GFN1-xTB (tight binding) predicts that carborundum in C2/c, No. 15 has a volume of 11.0 Å³ per atom. As measured, SiC (R3m) has a volume of 10.35 Å³/atom (diffraction). PBE0@PBE gives Zn3Cd2Mg3S8 in Cmm2, No. 35 (lattice fixed to that of Mg3Cd2Zn3Se8) a computed smallest direct gap of 3.359 eV. DFT (PBE) gives ordered NiGa0.5Al1.5 in Pmmm, No. 47 (P = 3 GPa) a density of states within about 0.2 eV of the Fermi level of 0.492 states/eV per atom. DFT (PBE) predicts that Al16Mn7Cr3 in R3m, No. 160 has a net magnetic moment of 0.24 μB per atom.